With AM05, we obtain for NaCaLaCl6 in P312 a formation enthalpy of -2.42 eV per atom.
Calculations on zirconium germanate in Pmn21 with MACE-MPA-0+D3(BJ) (machine-learned potential) yield a formation enthalpy of -2.64 eV per atom.
With DFT-PBEsol, we obtain for a sheet of Ga2SeTe2 a formation enthalpy of -0.28 eV per atom.
Calculations on B1 scandium nitride with rev-vdW-DF2 yield a formation enthalpy of -2.22 eV per atom. As measured, ScN (Fm-3m) has a formation enthalpy of -68 kcal/mol (298 K).
Calculations on MoVC in P3m1 with DFT (LDA) yield a formation enthalpy of -0.36 eV per atom.
Calculations on NaCsGeF6 in F-43m with DFT-PBEsol yield a formation enthalpy of -2.73 eV per atom.
Calculations on In2GaAlO6 in Cm with SevenNet-0 (machine-learned potential) yield a formation enthalpy of -1.91 eV per atom.
With MACE-MPA-0 (machine-learned potential), we obtain for TiTa in R-3m a formation enthalpy of 0.14 eV per atom.
With MACE-MPA-0+D3(BJ) (machine-learned potential), we obtain for In4NPAs2 in I-4 a formation enthalpy of -0.10 eV per atom.
With PET-OMat-S (machine-learned potential), we obtain for Sc2InBN4 in P2/m a formation enthalpy of -0.87 eV per atom.
Calculations on In2B2N3P in Pmm2 with rev-vdW-DF2 yield a formation enthalpy of 0.13 eV per atom.
With PET-OMat-S (machine-learned potential), we obtain for Ta2Fe3Ga in P63/mmc a formation enthalpy of -0.27 eV per atom.
With optB88-vdW, we obtain for barium monosilicide in Cmcm (remark: doubtful: it includes the strain energy of another functional's geometry) a formation enthalpy of -0.50 eV per atom. As measured, BaSi (Cmcm) has a formation enthalpy of -100.2 kJ/mol (powder, Knudsen effusion vapour pressures).
With SCAN, we obtain for NbW2MoS8 in Pmm2 (remark: doubtful: it includes the strain energy of another functional's geometry) a formation enthalpy of -0.93 eV per atom.
Calculations on Ti2ZrNbSi4 in Pm with DFT-PBEsol (remark: doubtful: it includes the strain energy of another functional's geometry) yield a formation enthalpy of -0.83 eV per atom.
With DFT-PBEsol, we obtain for InMnF4 in P-43m (remark: not the ground state) a formation enthalpy of -2.01 eV per atom.
Calculations on KCo2Hg9 in P6/mmm with DFT-PBE yield a formation enthalpy of 0.15 eV per atom.
With DFT-r2SCAN, we obtain for Cu2CdGeO4 in I4mm a formation enthalpy of -0.84 eV per atom.
With PET-MAD-S 1.6 (machine-learned potential), we obtain for Hf2TaCN2 in Pm a formation enthalpy of -1.49 eV per atom.
Calculations on Co2FeAl in Fm-3m with DFT-PBEsol yield a formation enthalpy of -0.35 eV per atom. When Co2FeAl (alloy, Pm-3m) is measured, the formation enthalpy is -90 kJ/mol (298 K, high-temperature direct synthesis calorimetry).
With PET-OMat-S (machine-learned potential), we obtain for HgZnSSe in P3m1 a formation enthalpy of -0.43 eV per atom.
With PBE+U, we obtain for BaNi2Cr2O8 in P1 a formation enthalpy of -1.90 eV per atom.
With PET-OMAD-S (machine-learned potential), we obtain for PbSi5N8 in Pm a formation enthalpy of -0.74 eV per atom.
Calculations on RbMnF4 in P21/c with PBE+U yield a formation enthalpy of -2.96 eV per atom.
Calculations on PdMnSi in P-62m with r2SCAN+rVV10 (remark: doubtful: it includes the strain energy of another functional's geometry) yield a formation enthalpy of -0.39 eV per atom.
Calculations on Hf2ZrTiO8 in Amm2 with DFT-PBEsol yield a formation enthalpy of -3.36 eV per atom.
With PBE+D3(BJ), we obtain for BiLaO3 in Pmm2 a formation enthalpy of -2.25 eV per atom.
With SevenNet-0 (machine-learned potential), we obtain for AlInAs2 in P-3m1 (remark: doubtful: it includes the strain energy of another functional's geometry) a formation enthalpy of 0.02 eV per atom.
Calculations on TaNbMo2 in Imm2 with PET-OMat-S (machine-learned potential) yield a formation enthalpy of -0.13 eV per atom.
Calculations on HfGeSiO6 in P2 with DFT-r2SCAN yield a formation enthalpy of -2.77 eV per atom.
With MACE-MPA-0 (machine-learned potential), we obtain for RuCoIrSi6 in I4mm a formation enthalpy of -0.42 eV per atom.
With DFT-PBEsol, we obtain for MgZn2S3 in P3m1 a formation enthalpy of -1.00 eV per atom.